Simulation summary

Compound & Space group & Case & measured & Theory & Remark & Result \\
\hline
tetragonal Ni & I4/mmm & P = 2 GPa & Ni (Fm-3m) at ambient pressure: volume = 10.94 Å³/atom (293 K, diffraction) & LDA & - & volume 10.1 Å³/atom \\
cubic perovskite KMgF3 & - & - & - & GW (G0W0@PBE) & - & computed band gap 11.02 eV \\
NbTi3O8 & Immm & -1% biaxial strain in the (001) plane & - & GFN1-xTB (tight binding) & - & energy relative to the unstrained cell 1.894 meV/atom; mean in-plane stress, positive in tension -3.514 GPa \\
orthorhombic FePd3B2 & Fmm2 & - & - & SevenNet-l3i5 (machine-learned potential) & not the ground state & lowest optical phonon at the zone centre (negative if imaginary) -163.8 cm⁻¹ \\